Computed values

| Formula | Symmetry | observed | Functional | Volume [Å3/atom] |
|---|---|---|---|---|
| Eu2H2S | P-3m1, trigonal | - | r2SCAN meta-GGA | 18.9 |
| NiO5Tc2 | Cc, monoclinic | - | r2SCAN+U | 10.9 |
| spinel Cl4Li2Mn | - | - | r2SCAN+U+rVV10 | 20.3 |
| bismuth monotelluride | Fm-3m, cubic | volume = 33.85 Å³/atom (diffraction) | r2SCAN+rVV10 | 33.3 |
| I3NiO2Rb4 | P-1, triclinic | - | r2SCAN meta-GGA | 37.8 |
| ThNiCu | P63/mmc | - | r2SCAN meta-GGA | 18.6 |
| MgNiO6Tc2 | R3, rhombohedral | - | r2SCAN+U | 10.5 |
| F6Hg2LiTi | C2, monoclinic | - | r2SCAN+U | 16.3 |
| Hf4Pt5Sn6 | I-4, tetragonal | - | GGA-PBE | 22.0 |
| AlOCl | Pmmn | volume = 16.71 Å³/atom (diffraction) | GGA-PBE | 17.2 |
| O11Ti2V7 | P1, triclinic | - | r2SCAN+U | 10.4 |
| Li3CdGe | R3m | - | r2SCAN+rVV10 | 16.2 |